Calculated properties

Within HSE, Ba2EuSbO6 (Fm-3m) (remark: in its own antiferromagnetic order) is found to have a total magnetic moment per atom of 0.0 μ_B/atom.

lawrencite (FeCl2) (R-3m) was studied in r2SCAN+D3 (remark: D3 may have made this false; in its own antiferromagnetic order), where its total magnetic moment per atom equals 0.0 μ_B/atom. As measured, it has a saturation moment per atom of 1.467 μB (single crystal, in a saturating field, 4.2 K, saturation magnetisation above the metamagnetic transition).

Within vdW-DF2, filled skutterudite CeFe4P12 (#204) is found to have a total magnetic moment per atom of 0.0 μ_B/atom.

Cs2AgF4 (Cmce) was studied in r2SCAN-L, where its total magnetic moment per atom equals 0.1 μ_B/atom. As measured, it has a saturation moment per atom of 0.1286 μB (saturation magnetization).

schreibersite (Fe3P) was studied in r2SCAN+D4, where its total magnetic moment per atom equals 1.7 μ_B/atom. Measurements on Fe3P (I-4) find a saturation moment per atom of 1.38 μB.

Within r2SCAN+D4, B2 HfRu (Pm-3m) is found to have a total magnetic moment per atom of 0.0 μ_B/atom.

infinite-layer LaNiO2 was studied in GGA-PBE (remark: in its own antiferromagnetic order), where its total magnetic moment per atom equals 0.0 μ_B/atom.

Within revPBE+D3, blythite (Mn5Si3O12) (remark: D3 may have made this false; in its own antiferromagnetic order) is found to have a total magnetic moment per atom of 0.0 μ_B/atom.

sphalerite-type CuF was studied in r²SCAN, where its total magnetic moment per atom equals 0.0 μ_B/atom.

CeRhIn5 (P4/mmm) was studied in revPBE, where its total magnetic moment per atom equals 0.1 μ_B/atom.

Within revPBE+D3, skutterudite LaOs4Sb12 is found to have a total magnetic moment per atom of 0.0 μ_B/atom.

Within r2SCAN+rVV10, T′-Nd2CuO4 (#139) (remark: in its own antiferromagnetic order; 4f moments left out) is found to have a total magnetic moment per atom of 0.0 μ_B/atom.

Within MS2, CrF2 (#14) (remark: in its own antiferromagnetic order) is found to have a total magnetic moment per atom of 0.0 μ_B/atom.

Within PBE+U, VOCl (Pmmn) (remark: in its own antiferromagnetic order) is found to have a total magnetic moment per atom of 0.0 μ_B/atom.

Within PBE+D3, francisite (BiCu3O2(SeO3)2Cl) (remark: in its own antiferromagnetic order) is found to have a total magnetic moment per atom of 0.0 μ_B/atom.

L12-ordered Fe3Pt was studied in GGA-PBEsol (remark: in its own antiferromagnetic order), where its total magnetic moment per atom equals 0.0 μ_B/atom. When Fe3Pt (Pm-3m) is measured, the saturation moment per atom is 2.15 μB.

Within AM05, MnIrSn (#216) (remark: in its own antiferromagnetic order) is found to have a total magnetic moment per atom of 0.0 μ_B/atom.

Within LAK, EuIrGe3 (#107) (remark: in its own antiferromagnetic order) is found to have a total magnetic moment per atom of 0.0 μ_B/atom. In experiments on it, the saturation moment per atom is 1.4 μB (single crystal, in a saturating field, high-field magnetization).

Within LAK, Co3Sn2S2 (#166) is found to have a total magnetic moment per atom of 0.6 μ_B/atom. Measurements on it find a saturation moment per atom of 0.1329 μB (shandite, magnetometry).

Within vdW-DF3-opt2, Ba2GdInTe5 (#36) (remark: in its own antiferromagnetic order) is found to have a total magnetic moment per atom of 0.0 μ_B/atom.

L10 FePt was studied in PBE+D3 (remark: in its own antiferromagnetic order), where its total magnetic moment per atom equals 0.0 μ_B/atom. In the lab, it shows a net moment of 1.7 μB/atom.

Within GGA-PBE, GdPd (Cmcm) (remark: in its own antiferromagnetic order) is found to have a total magnetic moment per atom of 0.0 μ_B/atom.

wakefieldite (CeVO4) was studied in PBE+U, where its total magnetic moment per atom equals 0.2 μ_B/atom.

CeCo3B2 (P6/mmm) was studied in RPBE, where its total magnetic moment per atom equals 0.0 μ_B/atom.

Li3NiCoMnO6 (#5) was studied in BEEF-vdW (remark: in its own antiferromagnetic order), where its total magnetic moment per atom equals 0.0 μ_B/atom.

Ti3GeC2 (#194) was studied in r2SCAN+D3, where its total magnetic moment per atom equals 0.0 μ_B/atom.

EuWO4 (I41/a) was studied in RPBE, where its total magnetic moment per atom equals 1.2 μ_B/atom.

orthorhombic SmCrO3 was studied in vdW-DF2 (remark: in its own antiferromagnetic order; 4f moments left out), where its total magnetic moment per atom equals 0.0 μ_B/atom.

Within r²SCAN, Mn3Al2Si3O12 garnet (remark: in its own antiferromagnetic order) is found to have a total magnetic moment per atom of 0.0 μ_B/atom.

Within r²SCAN, Fe3Al2Si3O12 (#230) is found to have a total magnetic moment per atom of 0.0 μ_B/atom.

cubic EuTiO3 was studied in r2SCANh (remark: in its own antiferromagnetic order), where its total magnetic moment per atom equals 0.0 μ_B/atom. As measured, EuTiO3 (I4/mcm) has a saturation moment per atom of 1.386 μB (powder, in a saturating field, 1.3 K, saturation magnetisation above 1.4 T).

Within PBE0, B2 ZrRu (#221) is found to have a total magnetic moment per atom of 0.0 μ_B/atom.